Calculated properties

formula  space group  system  theory  remark  result  measured
CaSnO3  R-3  Ti substituting for Ca, 1 in 8  DFT (PBEsol)  doubtful: the moment doesn't fit the electron count, so bands are partly filled on this k-mesh  calculated widest gap in the density of states around E_F 2.801 eV; calculated energy of the lowest unoccupied state relative to the highest occupied state 0.000 eV  undoped CaSnO3 (R-3): band gap = 4.4 eV (powder, optical absorption)
Hf2Pt2AlSb  Fdd2, #43  Ta_Hf, site fraction 1/8  HSE06 hybrid DFT  -  calculated widest gap in the density of states around E_F 1.340 eV; calculated energy of the lowest unoccupied state relative to the highest occupied state 0.000 eV  -
ferroelectric LiNbO3  R3c, #161  -  HSE03  -  calculated widest gap in the density of states around E_F 4.865 eV; calculated energy of the lowest unoccupied state relative to the highest occupied state 4.865 eV  optical gap = 3.78 eV (ferroelectric, direct, optical absorption)
cinnabar-type CdTe  P3121, #152  -  HSE06 hybrid DFT  -  calculated widest gap in the density of states around E_F 0.863 eV; calculated energy of the lowest unoccupied state relative to the highest occupied state 0.863 eV  CdTe (F-43m): band gap = 1.45 eV (bulk)
Li4NpO5  I4/m, #87  -  HSE06 hybrid DFT  doubtful  calculated widest gap in the density of states around E_F 3.884 eV  -
In4Se3S  -  V_In[0] (site 8 of 8) in a sheet, supercell of 32 atoms  PBEsol+D3  doubtful: the cells may differ in a second way, such as a distortion that only some of them made, so their differences needn't come from the stated change  calculated widest gap in the density of states around E_F 1.140 eV  -
In4Ga2P3As3  P-4m2  -  HSE12s  -  calculated widest gap in the density of states around E_F 1.120 eV; calculated energy of the lowest unoccupied state relative to the highest occupied state 1.120 eV  -
ZnGeO3  Pnma, #62  Ga_Ge, site fraction 1/8  HSE06 hybrid DFT  -  calculated widest gap in the density of states around E_F 3.709 eV; calculated energy of the lowest unoccupied state relative to the highest occupied state 0.000 eV; net spin magnetization integrated over the cell 1 Bohr magnetons; largest atomic spin magnetic moment 0.104 Bohr magnetons  -
CdGe2O5  P-1, #2  Cu_Cd, site fraction 1/4  HSE06 hybrid DFT  -  calculated widest gap in the density of states around E_F 3.645 eV; calculated energy of the lowest unoccupied state relative to the highest occupied state 3.645 eV; net spin magnetization integrated over the cell 1 Bohr magnetons; largest atomic spin magnetic moment 0.783 Bohr magnetons  -
Ca4PAsBr2  P2/m, #10  -  DD-PBE0  -  calculated widest gap in the density of states around E_F 2.451 eV; calculated energy of the lowest unoccupied state relative to the highest occupied state 2.451 eV  -
Tl2GeSe3  P-1, #2  -  DD-r²SCANH  -  calculated widest gap in the density of states around E_F 2.067 eV; calculated energy of the lowest unoccupied state relative to the highest occupied state 2.067 eV  band gap = 1.7 eV (triclinic)
Mg2SiO4  P-3m1, #164  -  PBEsol+SOC  -  calculated widest gap in the density of states around E_F 4.782 eV; calculated energy of the lowest unoccupied state relative to the highest occupied state 4.782 eV  Mg2SiO4 (forsterite, olivine, Pnma): band gap = 8.8 eV (approximate)
Na3TeH  Pm-3m  Bi substituting for Te, 1 in 8  r²SCAN+rVV10  -  calculated widest gap in the density of states around E_F 2.408 eV; calculated energy of the lowest unoccupied state relative to the highest occupied state 0.000 eV  -
Ga5N2As3  C2, #5  O_i[0], supercell of 30 atoms  HSE06 hybrid DFT  -  calculated widest gap in the density of states around E_F 1.375 eV; calculated energy of the lowest unoccupied state relative to the highest occupied state 1.375 eV  -
Sr2TaN3  C2/c, #15  -  DD-RSH-CAM  -  calculated widest gap in the density of states around E_F 4.054 eV; calculated energy of the lowest unoccupied state relative to the highest occupied state 4.054 eV  -
ilmenite CdSnO3  R-3  -  PBEsol+U  -  calculated widest gap in the density of states around E_F 0.992 eV; calculated energy of the lowest unoccupied state relative to the highest occupied state 0.992 eV  band gap = 3.07 eV (ilmenite)
InGaN2  Pm, #6  -  MN15-L  -  calculated widest gap in the density of states around E_F 0.381 eV; calculated energy of the lowest unoccupied state relative to the highest occupied state 0.381 eV  In0.5Ga0.5N (alloy, wurtzite, P63mc): band gap = 1.75 eV (film, 295 K, optical absorption)
Zn3Mo2O9  P21/m, #11  Ga_Zn (site 3 of 3), site fraction 1/6  M06-SX  -  calculated widest gap in the density of states around E_F 3.507 eV; calculated energy of the lowest unoccupied state relative to the highest occupied state 0.908 eV; net spin magnetization integrated over the cell 0.998 Bohr magnetons; largest atomic spin magnetic moment 0.735 Bohr magnetons  -
RbNbCl6  R-3m, #166  I_Cl, site fraction 1/24  DD-r²SCANH  -  calculated widest gap in the density of states around E_F 3.808 eV; calculated energy of the lowest unoccupied state relative to the highest occupied state 3.808 eV  -
Na2Al2SSe3  C2, #5  Sn_Al, site fraction 1/8  DFT-LDA  -  calculated widest gap in the density of states around E_F 1.262 eV; calculated energy of the lowest unoccupied state relative to the highest occupied state 0.000 eV  -
InGaPSb  P3m1, #156  Si_P, site fraction 1/9  r²SCAN+rVV10  -  calculated widest gap in the density of states around E_F 0.453 eV; calculated energy of the lowest unoccupied state relative to the highest occupied state 0.000 eV  -
W5S7Se3  Cm, #8  Te_Se (site 3 of 3), site fraction 1/9  GFN1-xTB (tight binding)  doubtful: it relaxed to a cell whose proportions differ from the given one's by over 8%  calculated widest gap in the density of states around E_F 1.442 eV; calculated energy of the lowest unoccupied state relative to the highest occupied state 1.442 eV  WS1.4Se0.6 (alloy, P63/mmc): optical gap = 1.81 eV (1 layer, micro-photoluminescence peak)
AgAlSe2  P-4m2, #115  Pb_Ag, site fraction 1/8  r2SCAN meta-GGA  -  calculated widest gap in the density of states around E_F 1.448 eV; calculated energy of the lowest unoccupied state relative to the highest occupied state 0.000 eV  undoped AgAlSe2 (chalcopyrite, I-42d): band gap = 2.55 eV
La2W2O9  P-1, #2  -  HSE06 hybrid DFT  -  calculated widest gap in the density of states around E_F 4.634 eV; calculated energy of the lowest unoccupied state relative to the highest occupied state 4.634 eV  -